crystal, symmetry, system, expt., method, result
Tc2OsC, P-6m2, -, -, PBE, calculated band gap Eg 0.00 eV
Sc3Mg2NiSi3, "Amm2, orthorhombic", -, -, r2SCAN, formation energy from the elements -0.64 eV/atom
ThGe2O6, "P-31m, trigonal", -, -, HSE06, calculated smallest direct gap 6.48 eV
KNaPdS2, "Pmmn, orthorhombic", -, -, r2SCAN+rVV10, formation energy from the elements -1.02 eV/atom
Li2Ni3Si, "P6_3/mmc, hexagonal", -, -, r2SCAN, crystallographic density Dx 5.04 g/cm^3; energy relative to competing phases 55 meV per atom; energy of cohesion 3.90 eV/atom; N(EF) 0.52 per eV per atom
MgZnSe2, "I-42d, tetragonal", -, -, r2SCAN, magnetic moment per atom 0.00 μB per atom
Sr7Ti2O6(P2)(PO4)2, "C2/m, monoclinic", no spin, -, r2SCAN+U, crystallographic density Dx 3.92 g/cm^3
NiCrO(AsO4), "C2/c, monoclinic", -, -, r2SCAN, crystallographic density Dx 4.85 g/cm^3; energy relative to competing phases 23 meV per atom; energy of cohesion 4.79 eV/atom
vanadium mononitride, "P6_3/mmc, hexagonal", -, "VN (B1, Fm-3m): formation enthalpy = -217.3 kJ/mol", r2SCAN, formation energy from the elements -1.25 eV/atom
wurtzite manganese monoxide, -, -, "MnO (cubic, Fm-3m): formation enthalpy = -385 kJ/mol, or -2 eV/atom (298 K)", PBE0, formation energy from the elements -1.94 eV/atom
potassium hexachlorotechnetate(IV), "Fm-3m, cubic", -, -, r2SCAN+rVV10, average volume per atom 25.4 A^3/atom
Li2CoS2, I212121, -, -, r2SCAN, calculated band gap Eg 1.27 eV
iron(III) antimonate, "Cm, monoclinic", -, -, "r2SCAN+U, by a search for non-collinear orders", net moment μ_net with unconstrained spin directions 1.67 μB per formula unit
LiYSe2, "R-3m, rhombohedral", -, -, r2SCAN+D4, formation energy from the elements -1.97 eV/atom
RaOs2O6, "Fd-3m, cubic", -, -, HSE06, formation energy from the elements -1.45 eV/atom
Cs2MnGaH6, "P-3m1, trigonal", -, -, HSE06, calculated smallest direct gap 3.04 eV
CeCo2Be2, I4/mmm, -, -, PBE, formation energy from the elements -0.19 eV/atom
Li5Pd6In5, R-3m, -, -, r2SCAN+rVV10, crystallographic density Dx 8.07 g/cm^3; energy relative to competing phases 10 meV per atom; energy of cohesion 3.57 eV/atom; N(EF) 0.31 per eV per atom
HfTiTaB6, P6mm, -, -, r2SCAN, crystallographic density Dx 9.52 g/cm^3; energy relative to competing phases 12 meV per atom; energy of cohesion 7.20 eV/atom; N(EF) 0.21 per eV per atom
AgCa2SbSe4, "Cmmm, orthorhombic", -, -, r2SCAN+rVV10, crystallographic density Dx 5.25 g/cm^3; energy relative to competing phases 20 meV per atom; energy of cohesion 3.91 eV/atom
K2CuTaSe4, "Fddd, orthorhombic", -, "volume = 28.92 Å³/atom (293 K, diffraction)", HSE06, average volume per atom 30.3 A^3/atom
VW2Ir4Ga, "Pmm2, orthorhombic", -, -, r2SCAN, bulk elastic modulus 298 GPa
LuAgS2, "I4_1md, tetragonal", -, -, r2SCANh, calculated band gap Eg 1.95 eV
CsSrBr2Cl, "Cmcm, orthorhombic", -, -, an optimally tuned hybrid with spin-orbit coupling, calculated band gap Eg 7.95 eV